Calculated properties

Cd3Se2Te [P3m1] by PBEsol+D3(BJ) => volume per atom 29 Å³ per atom
Ga3In2P5 [R3m] by PBE => volume per atom 23 Å³ per atom
Co2AgCu [P-6m2] by r2SCAN => volume per atom 13 Å³ per atom
CaHCl (calcium hydride chloride) [P63/mmc] by PBE => volume per atom 17 Å³ per atom; vs experiment: CaHCl (P4/nmm): volume 16.96 Å³/atom (diffraction)
ordered Cd0.5Hg0.5S [P3m1], +1.5% biaxial strain in the (0001) plane by PBEsol => volume per atom 26 Å³ per atom
SnSi7 [R3m] by PBEsol => volume per atom 22 Å³ per atom
Ta2Nb2Si3Ge [Pm], -1.5% biaxial strain in the (001) plane by PET-OMat-S (machine-learned potential) => volume per atom 16 Å³ per atom
Ta3AlC2 [P63/mmc], -1% uniaxial strain along [1-100] by PET-MAD-S 1.6 (machine-learned potential) => volume per atom 13 Å³ per atom; vs experiment: unstrained Ta3AlC2 (P63/mmc): volume 13.32 Å³/atom (293 K, diffraction)
Ba2LaTaO6 [C2/m] by CHGNet 0.3.0 (machine-learned potential) => volume per atom 17 Å³ per atom
wurtzite aluminum arsenide [P63mc] by GFN1-xTB (tight binding) => volume per atom 22 Å³ per atom; vs experiment: AlAs (F-43m): volume 22.67 Å³/atom (diffraction)
Ge2Sb2Se2Te3 [Cm], +3% biaxial strain in the (001) plane by MACE-MPA-0 (machine-learned potential) => volume per atom 32 Å³ per atom
NaLaZr2O6 [Imm2] by r2SCAN+D3(BJ)-ATM => volume per atom 13 Å³ per atom